Calculated properties

formula, symmetry, case, theory, computed energy band gap [eV], experiment
Ti2CuGe, "P4/mmm, No. 123", -, hybrid DFT (HSE06), 0.00, -
h-BN, "P6_3/mmc, No. 194", -0.75% uniaxial strain along [1-100], hybrid DFT (HSE06), 5.52, "unstrained BN (hexagonal, P63/mmc): band gap 6.4 eV (approximate)"
Cd2MnI2Cl4, C2/m, -, rVV10, 1.47, -
Fe2Rh, Fd-3m, -, PBEsol+SOC, 0.00, -
KP3, I4/mcm, on the lattice of RbP3, DFT (r2SCAN), 1.52, -
H3BOF4, "P-1, No. 2", at 1.5 GPa, r²SCAN+D3(BJ), 9.01, -
Ba2CaF6, "Immm, No. 71", on the lattice of Ba2PbF6, MS0, 7.00, -
CdZn3S4, Amm2, -, hybrid DFT (HSE06), 2.85, "Cd0.25Zn0.75S (alloy, P63mc): band gap 3.2 eV (film, optical absorption)"